DFT results

PET-OMat-S (machine-learned potential) gives CoRu2Au (P4/mmm, No. 123) a bulk modulus B0 of 211 GPa.

SevenNet-0 (machine-learned potential) predicts that PdAuSn6 (R-3) has a bulk modulus B0 of 56 GPa.

As measured, FeSi2 (Cmce) has a bulk modulus of 243.5 GPa. MACE-MPA-0 (machine-learned potential) predicts that iron disilicide (Cmce, No. 64) has a bulk modulus B0 of 157 GPa.

MACE-MPA-0 (machine-learned potential) predicts that TiNb6Ga (Amm2, No. 38) has a bulk modulus B0 of 159 GPa.

DFT-LDA gives RuNi2Ga (P4/mmm, No. 123) a bulk modulus B0 of 247 GPa.

MACE-MPA-0 (machine-learned potential) predicts that Pd5Ni7 (Cmmm, No. 65) (keeping the Co5Ni7 lattice) has a bulk modulus B0 of 442 GPa.

PET-OMat-S (machine-learned potential) predicts that MoCo6Ti5 (Cmmm, No. 65) has a bulk modulus B0 of 162 GPa.

r2SCAN meta-GGA predicts that ordered HfCuSn0.5Si0.5As (P-4m2, No. 115) has a bulk modulus B0 of 126 GPa.

MACE-MPA-0 (machine-learned potential) predicts that Pd6AgAl2 (Fmmm, No. 69) has a bulk modulus B0 of 143 GPa.

In experiments on TaP (I41md), the bulk modulus is 225 GPa (synchrotron XRD in a diamond anvil cell). optB88-vdW predicts that tantalum phosphide (Fm-3m, No. 225) has a bulk modulus B0 of 181 GPa.

PET-OMat-S+D3(BJ) (machine-learned potential) predicts that LiTaI6 (C2/m, No. 12) has a bulk modulus B0 of 12 GPa.

In the lab, VPd3 (I4/mmm) shows a bulk modulus of 180.3 GPa (ultrasonic sound velocities at 10 MHz). MEAM (force field) gives VPd3 (P6_3/mmc, No. 194) a bulk modulus B0 of 220 GPa.

PET-OMat-S (machine-learned potential) gives CrNb2AlC3 (R3m, No. 160) a bulk modulus B0 of 226 GPa.

MACE-MPA-0 (machine-learned potential) predicts that BaVO3 (P2_1/m, No. 11) (keeping the SrVO3 lattice) (remark: doubtful: it relaxed to a cell whose proportions differ from the given one's by over 8%) has a bulk modulus B0 of 53 GPa.

SevenNet-l3i5 (machine-learned potential) gives Zr2GaB (R-3m, No. 166) a bulk modulus B0 of 106 GPa.

PET-OMat-S (machine-learned potential) predicts that Ni5Al2In (Cmmm, No. 65) has a bulk modulus B0 of 155 GPa.